{"formula": "orthorhombic FeW17S36", "sg": "Amm2", "xc": "r²SCAN+rVV10", "density [g/cm³]": 7.37, "energy above competing phases [meV/atom]": 42, "cohesive energy [eV/atom]": 5.64, "states at Fermi level [per eV per atom]": 0.07}
{"formula": "Hf5Ge3Si2O20", "sg": "I-4", "xc": "r²SCAN", "formation energy [eV/atom]": -3.0}
{"formula": "triclinic Al7RhO12", "sg": "P-1", "case": "(1 1 0)-oriented surface", "xc": "r²SCAN", "ionization energy [eV]": 5.9}
{"formula": "orthorhombic CsTa14W2Si16N40", "sg": "Amm2", "xc": "r²SCAN, from the elastic constants", "longitudinal sound speed of a polycrystal [km/s]": 4.53, "shear sound speed of a polycrystal [km/s]": 2.58, "Debye temperature from the elastic constants [K]": 154}
{"formula": "orthorhombic LiLa2FeO6", "sg": "Pmna", "xc": "r²SCAN+U", "largest atomic moment [μB]": 3.16, "magnetisation [T]": 0.00, "size of the spin polarisation at Fermi level [%]": 0.00, "lead of parallel spins over the best other order [meV per magnetic atom]": -12}
{"formula": "rhombohedral Al2Hf3N6", "sg": "R-3m", "xc": "r²SCAN+rVV10", "shear modulus [GPa]": 92, "Young's modulus [GPa]": 243}
{"formula": "orthorhombic RbBaVSe4", "sg": "Pnma", "xc": "r²SCAN", "shear modulus [GPa]": 13, "Young's modulus [GPa]": 33}
{"formula": "L12 YbAl3", "xc": "PBEsol", "formation energy [eV/atom]": -0.4, "lab value": "formation enthalpy -130 kJ/mol (give or take 0.021, by direct calorimetry)"}
{"formula": "tetragonal Mg2HgZn2Se5", "sg": "I-4m2", "xc": "derived from HSE06, and from the study of doping limits (r²SCAN+rVV10, against HSE06's band edges)", "span between the two doping limits [eV]": 1.74}
{"formula": "Y6CrO12", "sg": "R-3", "xc": "r²SCAN", "net magnetic moment [μB/atom]": 0.0}
{"formula": "triclinic Ca6(BrO)2(O2)5", "sg": "P-1", "xc": "r²SCAN+rVV10", "density [g/cm³]": 3.44, "energy above competing phases [meV/atom]": 23, "cohesive energy [eV/atom]": 4.51}
{"formula": "orthorhombic RbCu10MnSb4S12Cl", "sg": "Fmm2", "xc": "HSE06", "calculated band gap [eV]": 1.9}
{"formula": "triclinic La2Tm3Ru2", "sg": "P-1", "xc": "r²SCAN", "formation energy [eV/atom]": -0.4}
{"formula": "trigonal Ra2N", "sg": "P-3m1", "case": "(0001)-oriented surface", "xc": "r²SCAN+D4", "work function [eV]": 2.9}
{"formula": "orthorhombic KB4C2N3", "sg": "Amm2", "xc": "r²SCAN", "formation energy [eV/atom]": -0.9}
{"formula": "orthorhombic LiTl11Pa4F32", "sg": "Amm2", "case": "(1 0 0)-oriented surface", "xc": "r²SCAN", "surface energy [J/m2]": 0.2}
{"formula": "Ag3Al2Si3BO12", "sg": "P21", "xc": "HSE06", "calculated least direct gap [eV]": 4.09, "calculated band gap with spin-orbit coupling [eV]": 4.05, "density [g/cm³]": 4.24, "energy above competing phases [meV/atom]": 20}
{"formula": "NbCuSi", "sg": "Cmcm", "xc": "r²SCAN", "volume [Å³/atom]": 15}
{"formula": "TaMo13As", "sg": "P4/nmm", "xc": "PBEsol", "shear modulus [GPa]": 121, "Young's modulus [GPa]": 312}
{"formula": "Nb3Cu", "sg": "P4/nmm", "xc": "r²SCAN", "volume [Å³/atom]": 17}
{"formula": "monoclinic Fe5CoGe6", "sg": "P2/m", "case": "dilute As dopant", "xc": "r²SCAN", "heat of solution of As [eV]": -0.22, "heat of solution of As at saturation [eV]": 0.04, "change of volume by one atom of As [Å³]": -0.6, "excess of the heat at saturation over that from the element [eV]": 0.26}
{"formula": "tetragonal Fe4Co5Ge2", "sg": "P-4m2", "xc": "r²SCAN", "calculated band gap [eV]": 0.0}
{"formula": "rhombohedral ZnTa2O6", "sg": "R3", "xc": "r²SCAN", "formation energy [eV/atom]": -2.8}
{"formula": "MnAs", "sg": "F-43m", "xc": "r²SCAN", "formation energy [eV/atom]": -0.2, "lab value": "MnAs (P63/mmc): formation enthalpy -56.91 kJ/mol, or -0.2949 eV/atom (powder)"}
{"formula": "cementite-type Pd3Si", "xc": "PBEsol", "volume [Å³/atom]": 14}
{"formula": "orthorhombic Ti5TaPd8", "sg": "Pmmm", "xc": "r²SCAN", "net magnetic moment [μB/atom]": 0.0}
{"formula": "monoclinic GeNb5WSeS6", "sg": "Pm", "xc": "r²SCAN", "volume [Å³/atom]": 20}
{"formula": "Al3H4F5", "sg": "C2/c", "case": "(110) surface", "xc": "r²SCAN", "surface energy [J/m2]": 0.8}
{"formula": "tetragonal Ta8InTe", "sg": "P4/nmm", "xc": "r²SCAN+rVV10", "volume [Å³/atom]": 20}
{"formula": "zvyagintsevite (Pd3Pb)", "xc": "PBEsol", "net magnetic moment [μB/atom]": 0.0}
{"formula": "trigonal Ag2Zn3SiO6", "sg": "P31m", "case": "(10-10)-oriented surface", "xc": "r²SCAN", "ionization energy [eV]": 5.4}
{"formula": "orthorhombic GeSi2C3", "sg": "Cmc21", "case": "(0 1 0)-oriented surface", "xc": "r²SCAN+rVV10", "surface energy [J/m2]": 2.7}